Formula & Space group & System & lab value & Functional & Remark & Result \\
\hline
rhombohedral cesium germanium chloride & R3m & - & - & MS2 & - & ΔE$_f$ -1.42 eV atom⁻¹ \\
skutterudite iridium triantimonide & - & - & longitudinal speed of sound 4675 m/s (skutterudite, 298 K, ultrasonic), transverse speed of sound 2717 m/s (skutterudite, 298 K, ultrasonic), Debye temperature 303 K (skutterudite) & vdW-DF-cx & - & sound velocity, longitudinal 4.55 km s⁻¹; transverse sound velocity 2.61 km s⁻¹; θ$_D$ 294 K \\
CdCuO$_6$Se$_2$ & P2$_1$/c & - & - & PBE0 & - & calculated energy band gap 4.79 eV \\
calomel (mercurous chloride) & - & - & - & r2SCANh & the highest polar mode's & ω$_{TO}$(Γ) 238 cm-1 \\
D022 tantalum trialuminide & I4/mmm & - & volume 15.75 Å³/atom (293 K, diffraction) & DFT (PBE) & - & atomic volume 15.9 Å³/atom \\
sellaite (magnesium fluoride) & - & - & - & revPBE+D3 & the highest of several in any direction & ω$_{LO}$(Γ) 599 cm-1 \\
α-magnesium hydride & - & structure from r2SCAN relaxation & - & LC-ωPBE & - & calculated energy band gap 9.96 eV \\
Sc5Ga3 & P63/mcm & - & - & PBE0 & - & atomic volume 21.1 Å³/atom \\
CdCl2-type nickel iodide & - & geometry optimized at the r²SCAN-D4 level & - & hybrid DFT (HSE06) & on the structure from r²SCAN+D4 & high-frequency dielectric constant 5.51 \\
CoP$_2$ (cobalt diphosphide) & P2$_1$/c & - & a = 5.55, b = 5.54, c = 5.61 Å (powder, on the paper's own axes) & DFT (PBEsol) & - & a 5.475 Å; lattice parameter b 5.484 Å; unit-cell edge length c 5.555 Å; unit-cell angle β 114.55 ° \\
inverse spinel magnesium ferrite & Imma & - & MgFe2O4 (alloy, Fd-3m): shear modulus 80.1 GPa (ultrasonics at 300 MPa) & revTPSS & - & rigidity modulus μ of the isotropic aggregate 70.1 GPa; Young's modulus of a randomly oriented polycrystal 185 GPa; effective isotropic Poisson ratio 0.318 \\
gamma-germanium nitride & - & - & a = 8.213 Å (γ, spinel) & PBE0 & - & a 8.189 Å \\
PtAs2 & Pa-3 & - & Debye temperature 325 K (approximate) & DFT (r2SCAN) & - & sound velocity, longitudinal 5.20 km s⁻¹; transverse sound velocity 3.07 km s⁻¹; θ$_D$ 383 K \\
AlInP$_2$ & I$\bar{4}$2d & structure from r2SCAN relaxation & Al0.5In0.5P (alloy, F-43m): smallest direct gap 2.69 eV (film, 5 K) & evGW0 & - & calculated energy band gap 2.64 eV \\
chalcostibite copper antimony disulfide & - & - & volume 20.69 Å³/atom (diffraction) & BEEF-vdW & - & atomic volume 22.2 Å³/atom \\
cubic perovskite rubidium cobalt fluoride & - & - & highest zone-centre phonon 372.6 cm⁻¹ (infrared reflectivity fit) & BEEF-vdW & without LO-TO splitting & ω$_{max}$(Γ) 301 cm-1 \\
beta-BiKSe$_2$ & - & - & band gap 1.09 eV (powder, diffuse reflectance) & B3LYP & - & calculated energy band gap 2.04 eV \\
Ga$_4$S$_7$Sn & Pc & - & - & DFT (r2SCAN) & - & crystal cohesive energy 3.70 eV atom⁻¹ \\
SmCrO$_3$ (samarium chromite) & Pnma & - & - & vdW-DF2 & 4f moments left out & Cr spin moment 2.31 μB \\
NbFeSb (niobium iron antimonide) & F$\bar{4}$3m & - & - & r2SCAN, Reuss's bound at 300 K & - & K$_0$ 174 GPa \\
rock-salt SrSe & Fm-3m & - & volume 30.23 Å³/atom (diffraction) & DFT (PBEsol) & - & atomic volume 29.8 Å³/atom \\
Au$_2$V & Cmcm & - & - & vdW-DF2 & - & V spin moment 2.26 μB \\
orthorhombic sodium tetrafluoroborate & - & - & a = 6.842, b = 6.272, c = 6.795 Å (293 K, synchrotron powder XRD, on the paper's own axes) & hybrid DFT (HSE06) & - & a 6.882 Å; lattice parameter b 6.252 Å; unit-cell edge length c 6.865 Å \\
BaCu2GeS4 & P3121 & - & BaCu2GeS4 (P31): volume 21.65 Å³/atom (diffraction) & r2SCAN+D4 & - & atomic volume 21.4 Å³/atom \\
BiEuO$_9$W$_2$ & Pnma & - & - & r2SCANh & - & Eu spin moment 5.91 μB \\
olivine lithium nickel phosphate & - & - & volume 9.81 Å³/atom (diffraction) & PBE+D3 & D3 may have made this false & atomic volume 9.8 Å³/atom \\
K$_2$SiO$_3$ (potassium metasilicate) & P2$_1$/c & - & - & RPBE & it relaxed far from the starting structure & calculated direct band gap 3.65 eV \\
D022 VPt3 & I4/mmm & - & VPt3 (phase not stated): ordered moment 1 μB (for V, 1.7 K, atomically ordered) & DFT (r2SCAN) & - & V spin moment 1.36 μB \\
Cs$_2$Ge$_3$S$_8$Zn & P2$_1$/c & - & - & r2SCAN+D3 & it relaxed far from the starting structure & a 7.263 Å; lattice parameter b 16.979 Å; unit-cell edge length c 15.250 Å; unit-cell angle β 125.58 ° \\
Pd2HfGa & Fm-3m & - & - & vdW-DF-cx & - & atomic volume 16.0 Å³/atom \\
CrBr3 & R-3 & - & saturation moment per atom 0.75 μB (extrapolated to 0 K) & vdW-DF-cx & - & net spin moment 0.75 μB per atom \\
hcp cadmium & - & - & volume 21.59 Å³/atom (diffraction) & SCAN & - & atomic volume 21.4 Å³/atom \\